| Formula | Symmetry | Functional | Remark | Formation energy [eV/atom] | experimental value |
|---|---|---|---|---|---|
| yttrium tantalate (YTaO4) | P-4m2 | DFT (PBE) | - | -3.03 | YTaO4 (M' monoclinic, P2/c): formation enthalpy -2067 kJ/mol, or -3.571 eV/atom (powder, 298 K, oxide melt solution calorimetry with literature oxide enthalpies) |
| chromium vanadium antimonide CrVSb2 | P-3m1 | PET-OMat-S (machine-learned potential) | - | 0.07 | - |
| HgCd2S2Se | P3m1 | DFT (PBEsol) | - | -0.44 | - |
| PtNiSi | P63/mmc | DFT (r2SCAN) | doubtful: it includes the strain energy of another functional's geometry | -0.42 | - |
| zinc gallium indium oxide Zn2GaIn3O8 | R-3m | r2SCAN+D4 | - | -1.87 | - |
| hafnium titanium chloride HfTiCl8 | P2 | PET-OMat-S+D3(BJ) (machine-learned potential) | - | -1.99 | - |
| HfTi2CN2 | P3m1 | PET-OMat-S (machine-learned potential) | - | -1.50 | - |
| zinc cadmium tin oxide Zn2Cd3Sn3O8 | C2 | PBE+D3 | doubtful: it includes the strain energy of another functional's geometry | -1.18 | - |